| crystal | symmetry | system | theory | remark | result | measured |
|---|---|---|---|---|---|---|
| Zn2MgAs2P4 | P-42m | - | DFT-r2SCAN | - | electronic DOS in a window of about ±0.4 eV centered on the Fermi energy 0.234 states/eV per atom | - |
| β-Ge3N4 | P63/m | (0001) surface, 4.6 Å film | PW91 | - | electron affinity 5.61 eV | - |
| Ti3AgS3 | P63/mmc | (0001) surface, 8.9 Å film | DFT (LDA) | - | surface energy 0.94 J/m^2 | - |
| GeBi2Sb2Te7 | P3m1 | neutral vacant Sb site (VSb) (site 1 of 2), supercell of 36 atoms | rVV10 | - | avg. 1NN radial relaxation around the defect (+ outward, − inward) -0.040 angstrom; maximum change in position of a host atom 0.135 angstrom | - |
| Cd2Zn2TeSe3 | R3m | - | Stillinger-Weber (force field) | - | Hill-averaged shear modulus G_H 28.44 GPa; VRH Young's modulus 73.56 GPa; elastic tensor component C11 105.0 GPa; elastic tensor component C12 42.08 GPa; elastic tensor component C13 35.64 GPa; elastic tensor component C33 97.56 GPa | - |
| WMoSe4 | - | sheet | rVV10 | - | electron affinity 3.76 eV | - |
| hcp Hf | P63/mmc | (10-10) surface, 10.9 Å film | PET-OMAD-S (machine-learned potential) | - | surface energy 1.78 J/m^2 | - |
| GeS | - | substitutional Sb impurity at the Ge site (SbGe) in a sheet, doped with 25% antimony | DFT-PBEsol | doubtful | vacuum work function 4.04 eV | - |
| TiGe2O6 | C2 | - | WC | doubtful: it includes the strain energy of another functional's geometry | mixing energy relative to GeO2 and TiO2 in the P3121 structure 0.427 meV per atom | - |
| PtSnS2Se2 | Pm | freestanding sheet, 1L | PBE+D3(BJ) | doubtful | ionization potential 5.39 eV | - |
| In2Al3BN6 | P1 | - | DFT-PBEsol | - | average distance between B and its 4 nearest neighbours 1.622 angstrom | - |
| double perovskite MoZnBa2O6 | - | (110) face, film 8.7 angstroms in thickness | DFT-PBE | - | mean distance to the closest neighbouring atom 2.111 angstrom; film thickness measured between the outermost atomic centers 8.404 angstrom; shortest interatomic distance d_min 1.778 angstrom | - |
| In2Al3P4As | Imm2 | Si substituting for P (next to 2 Al and 2 In), 12.5% Si | DFT-PBEsol | - | lattice parameter a 3.959 angstrom; unit cell dimension b 20.18 angstrom; unit cell dimension c 5.746 angstrom; average distance from the dopant site to its 4 nearest neighbors 2.506 angstrom; volume change per atom 1.010 % | - |
| Al2Ni | P-3m1 | neutral vacant Al site (VAl), 27-atom supercell, Ni-rich conditions | DFT (LDA) | doubtful: it includes the strain energy of another functional's geometry | energy of formation 1.39 eV | - |
| Al2In3As3Sb2 | Cm | - | HSEsol | - | calculated highest occupied to lowest unoccupied eigenvalue gap 0.175 eV | - |
| NiTiGe | Pnma | (010) face, film 3.8 angstroms in thickness | DFT-PBE | - | surface energy 1.81 J/m^2 | - |
| GaAlIn2N4 | Pm | - | DFT-PBEsol | doubtful: it includes the strain energy of another functional's geometry | mixing energy relative to InGaN2 and InAlN2 in the Pmn21 structure 1.263 meV per atom | - |
| delta′-NbN | - | (10-10) face, film 10.3 angstroms in thickness | r²SCAN+rVV10 | - | surface energy 2.82 J/m^2 | - |
| TiZrN2 | P-6m2 | (11-20) face, film 6.1 angstroms in thickness | DFT-PBEsol | - | vacuum work function 3.58 eV | - |
| GeGa2Te4 | - | neutral vacant Ga site (VGa) (site 1 of 2) in a sheet, vs. pure elements, 28 atoms/cell | PET-OMAD-S (machine-learned potential) | - | energy of formation 1.26 eV | - |
| NaPF6 | Fm-3m | (001) face, film 11.7 angstroms in thickness | PBE0@PBE | - | electron affinity 1.37 eV | - |
| SnTiS4 | Imma | (110) face, film 7.5 angstroms in thickness | RPBE | - | electron affinity 5.32 eV | - |
| WNbSSe3 | Pmm2 | neutral W on the S site (WS), supercell of 24 atoms | rVV10 | doubtful: the cells may differ in a second way, such as a distortion that only some of them made, so their differences needn't come from the stated change | electronic DOS in a window of about ±0.4 eV centered on the Fermi energy 0.403 states/eV per atom | - |
| alpha-SnS | Pnma | - | DFT-PBE | - | lattice parameter a 11.46 angstrom; unit cell dimension b 4.018 angstrom; unit cell dimension c 4.439 angstrom; volumetric mass density 4.897 g/cm³; mean distance to the closest neighbouring atom 2.650 angstrom; shortest interatomic distance d_min 2.650 angstrom | a = 11.188, b = 3.977, c = 4.318 Å (295 K, powder XRD, on the paper's own axes), density = 5.22 g/cm³ (orthorhombic, 298 K) |
| W4Ta2C3N3 | Cm | - | SCAN | doubtful: it includes the strain energy of another functional's geometry | formation energy per atom -0.48 eV per atom | - |
| tetragonal Fe2B | - | neutral vacant Fe site (VFe), supercell of 24 atoms | DFT-r2SCAN | - | electronic DOS in a window of about ±0.4 eV centered on the Fermi energy 0.453 states/eV per atom; spin polarization near the Fermi level -41.15 %; net spin magnetisation per cell 34.81 μ_B; maximum local spin moment 2.654 μ_B | - |
| Al6PAs5 | Pm | - | GFN1-xTB (tight binding) | - | bulk modulus B 68 GPa | - |
| Cd2Y | P6/mmm | - | PET-OMat-S (machine-learned potential) | - | formation energy per atom -0.35 eV per atom | - |
| AlCu | R-3m | (10-10) surface, 6.4 Å film | DFT-PBEsol | - | electronic DOS in a window of about ±0.2 eV centered on the Fermi energy 0.321 states/eV per atom | - |
| NbTaSc2O8 | P2 | neutral vacant Sc site (VSc) (site 2 of 2), vs. pure elements, 24 atoms/cell | MACE-MPA-0+D3(BJ) (machine-learned potential) | - | energy of formation 14.21 eV | - |
| SiP | - | sheet | DFT-HSE06 | - | calculated bandgap 2.65 eV | - |
| ZnK4AsP | R3m | - | DFT-PBE | doubtful | m_h* (harmonic average over directions) 2.272 mₑ | - |